Computed values

Formula; Space group; Case; Functional; Calculated smallest valence-to-conduction band gap at the same k-point [eV]; experiment
A-La2O3(0001) slab; -; film thickness 12.1 Å; WC; 4.049; La2O3 (C-form, Ia-3): optical gap = 5.6 eV (film, onset of strong absorption, UV absorption edge)
SiO2; Pna21; -; PBE0@PBE; 8.230; SiO2 (P42/mnm): optical gap = 8.75 eV (single crystal, 290 K, optical absorption threshold)
Hf2N2O; C2/c, No. 15; -; LDA; 2.001; -
LiInS2; -; (11-20)-cut slab, slab thickness of about 8 Å, indexed in the ordered cell, S atoms nearest the surface replaced with Te; HSE06@PBE; 2.856; -
InAl3As4(010) slab; Cm, No. 8; film thickness 8.2 Å; HSE06@PBE; 2.148; -
CdHgS2(11-20) slab; R3m, No. 160; film thickness 4.1 Å; GGA-PBE; 1.691; -
Ta2O5; Pmmn, No. 59; -; HSE06@PBE; 4.664; Ta2O5 (Amm2): band gap = 4.0 eV (powder, diffuse reflectance)
Si3Ge2Sn(11-20) slab; P3m1, No. 156; 8.1 Å thick hydrogen-passivated film; HSE; 1.826; -